Calculations on NbWS4 (Cm, No. 8) (uniaxially strained by -4.5% along [010]) with optB88-vdW yield a calculated bandgap of 0.00 eV.

Calculations on a sheet of SnZnO2 with PBEsol+D3(BJ) (remark: doubtful) yield an E_vac − E_VBM of 6.35 eV.

Calculations on CsGaOS (Pmm2) with MACE-MPA-0 (machine-learned potential) yield an atomic volume of 24.3 A^3/atom.

Calculations on ordered Ge0.75Si0.25O2 (P2/m, No. 10) (ε_biax = +2.4% in the (010) plane, all other strains zero) with DFT (PBEsol) yield a me* of 0.25 mₑ.

Calculations on alpha-CsPbI3 (Pm-3m, No. 221) with PBE+D3(BJ) yield an atomic volume of 50.9 A^3/atom. Experimentally, CsPbI3 (Pnma) has a volume of 44.51 Å³/atom (295 K, diffraction).

With WC, we obtain for Sc2GeSiO7 (Cm, No. 8) an atomic volume of 11.9 A^3/atom.

Calculations on Pb2NbSnO6 (P4/mmm, No. 123) with TPSS yield a calculated bandgap of 0.00 eV.

With MACE-MPA-0 (machine-learned potential), we obtain for ordered Ba0.5Sr0.5RuO3 (Amm2, No. 38) (remark: without LO-TO splitting) an ω_max(Γ) of 526 cm⁻¹.

With PBE+D3(BJ), we obtain for ReSSe (P-6m2, No. 187) an electronic density of states near the Fermi level (within about 0.4 eV) of 0.708 states/eV per atom.

Calculations on FeNi2 (Cmmm, No. 65) with DFT-LDA yield an electronic density of states near the Fermi level (within about 0.4 eV) of 0.885 states/eV per atom, a degree of spin polarisation around EF of -61.99 % and a maximum spin magnetic moment on a single atom of 2.899 Bohr magnetons.

With DFT-LDA, we obtain for a sheet of Al4N3Cl3 (lattice fixed to that of Ga4N3Cl3) (remark: doubtful) a conduction band minimum below the vacuum level of 3.75 eV.

With PET-OMat-S (machine-learned potential), we obtain for Rb2CdHfTe4 (P-6m2) a VRH shear modulus G of 3.75 GPa, a VRH Young's modulus of 10.38 GPa, a C11 of 29.95 GPa, a C12 of 27.20 GPa, a C13 of 6.79 GPa and a C33 of 13.81 GPa.

Calculations on Na2PtO2 (Immm, No. 71) ((001) biaxial strain, ε = -1.2%) with DFT (PBE) yield a largest O–ligand distance in the first coordination shell of 2.063 Å and a strain along the (001) plane normal of 0.912 %.

With PBE+D3(BJ), we obtain for InGa5Al2Te8 (P3m1) a ρ_calc of 5.207 g/cc, an average distance from each atom to its closest neighbor of 2.602 Å, a length of lattice vector a of 4.101 Å, a unit cell dimension c of 33.68 Å and an average of the 3 shortest interatomic distances from the Te site of 2.703 Å.

With DFT (PBE), we obtain for SeSnO4 (Cmmm, No. 65) a calculated bandgap of 0.45 eV.

Calculations on PbCrSn (C222, No. 21) with DFT (PBE) yield a net magnetization of 0.01 μB/atom.

With PET-OMat-S (machine-learned potential), we obtain for ordered Sn0.75Si0.25O2 (Pmmm, No. 47) ((010) biaxial strain, ε = -2%) an atomic volume of 11.1 A^3/atom.

Calculations on VSe2 (P-3m1, No. 164) with PBE+D3(BJ) (remark: not the ground state; doubtful) yield a net magnetization of 0.17 μB/atom.

With DFT (PBE), we obtain for HfAuTeSe (R3m, No. 160) (external pressure of 8 GPa) an atomic volume of 21.8 A^3/atom.

With PBE+D3(BJ), we obtain for ZrNbSe4 (P-3m1, No. 164) an electronic density of states near the Fermi level (within about 0.4 eV) of 0.408 states/eV per atom.

Calculations on ordered Ge0.5Si0.5O2 (Cmmm, No. 65) ((001) biaxial strain, ε = +1%) with DFT (PBEsol) yield a largest O–ligand distance in the first coordination shell of 1.950 Å and a strain along the (001) plane normal of -0.552 %.

With MACE-MPA-0 (machine-learned potential), we obtain for InSb (P4/mmm, No. 123) a lowest zone-center optical phonon frequency (negative if imaginary) of -38.01 cm⁻¹.

Calculations on PbHg4S5 (Imm2, No. 44) ((100) biaxial strain, ε = +1%) with PBE+D3 yield a directional harmonic mean hole mass ⟨1/mh*⟩⁻¹ of 1.619 mₑ.

Calculations on T1-phase NaNbO3 ((001) biaxial strain, ε = -3%) with DFT (PBEsol) yield an atomic volume of 11.2 A^3/atom. As measured, unstrained NaNbO3 (Pbcm) has a volume of 11.88 Å³/atom (diffraction).